When cubic Tl$_{3}$TaS$_{4}$ [I$\bar{4}$3m, No. 217] (r2SCAN+rVV10 optimized structure) is calculated with LC-ωPBE, the calculated least direct gap is 7.68 eV. As measured, it has a band gap of 2.7 eV (optical absorption edge).
We ran rev-vdW-DF2 on tetragonal Na$_{2}$MnGe$_{2}$Se$_{6}$ [I4/mcm, No. 140] and found that its spin moment of Mn is 4.09 μB.
When Ag2MoO4 [Fd-3m] is calculated with vdW-DF-cx, the energy of formation is -1.2 eV/atom. Experimentally, Ag2MoO4 (Fd-3m) has a formation enthalpy of -840.9 kJ/mol.
We ran r2SCAN0 on TiCl4 [P21/c] and found that its energy of formation is -1.9 eV/atom.
When Bi2ZnB2O7 (bismuth zinc oxyborate) [Pba2] is calculated with r2SCANh, the elastic constant C33 is 184 GPa, the elastic constant C44 is 60.7 GPa and the elastic constant C66 is 50.3 GPa.
We ran optB88-vdW on trigonal SrCd$_{2}$Sb$_{2}$ [P$\bar{3}$m1, No. 164] and found that its energy of formation is -0.5 eV/atom.
When orthorhombic In$_{2}$Te$_{3}$ [Imm2, No. 44] is calculated with revPBE, the lattice constant a is 4.524 Å, the lattice constant b is 13.696 Å and the lattice constant c is 6.602 Å.
When cubic ZrW$_{2}$O$_{8}$ [P2$_{1}$3, No. 198] is calculated with r2SCAN, the lattice constant a is 9.212 Å. When ZrW2O8 (P213) is measured, a = 9.155 Å (diffraction).